Computed values

PBEsol run on tetragonal NbNaO₃ (P4/mbm, #127) finished: average volume per atom = 11.9 Å³/atom [observed: NbNaO3 (Pbcm): volume = 11.88 Å³/atom (diffraction)]
PBE run on rhombohedral Ga₂Sc₅N₇ (R3̄m, #166) finished: conduction-band effective mass = 0.38 m_0
optB88-vdW run on tetragonal WSe₃ (P4/ncc, #130) finished: calculated energy gap = 0.48 eV
PBEsol run on WSeTe, free-standing 2D crystal finished: electron affinity (EA) = 3.44 eV
PBE+rVV10L run on SnSr₃O₄, free-standing 2D crystal finished: calculated minimum direct energy gap = 1.975 eV
SevenNet-0 (machine-learned potential) run on rhombohedral NbZr₃O₈ (R3̄m, #166) finished: average volume per atom = 11.2 Å³/atom
PBEsol run on hexagonal LuCaKH₆ (P6̄m2, #187) finished: reciprocal of the direction-averaged inverse hole effective mass = 0.770 m_0
PBE run on rhombohedral GaAlZn₃O₆ (R3m, #160) finished: conduction-band effective mass = 0.24 m_0